First-principles data

Heusler FeCo2Ge [Fm-3m]
functional: RPA@PBEsol
remark: doubtful: it includes the strain energy of another functional's geometry
formation energy from the elements: -0.17 eV per atom
lab value: formation enthalpy = -46 kJ/mol (give or take 0.022, at 298 K, by direct synthesis calorimetry)

Na3H2F [P-3m1]
functional: r2SCAN+D3(BJ)+SOC
formation energy from the elements: -1.21 eV per atom

Hf1 O6 Sc1 Ta1 [P4$_{2}$nm]
functional: MACE-MPA-0+D3(BJ) (machine-learned potential)
formation energy from the elements: -3.51 eV per atom

As1 B3 Ga1 N3 [R3m]
functional: LDA
remark: doubtful: it includes the strain energy of another functional's geometry
formation energy from the elements: -0.48 eV per atom

Al1 Cl4 Zn1 [P$\bar{1}$]
functional: SevenNet-l3i5+D3(BJ) (machine-learned potential)
formation energy from the elements: -1.37 eV per atom

As8 Ge7 Se8 Sn1 [P2]
functional: LDA
formation energy from the elements: -0.12 eV per atom

Al1 O6 Sr2 Ti1 [Fm$\bar{3}$m]
functional: PBEsol
formation energy from the elements: -2.99 eV per atom

Ag8 Al1 [I4/mmm]
functional: HSE06
formation energy from the elements: -0.03 eV per atom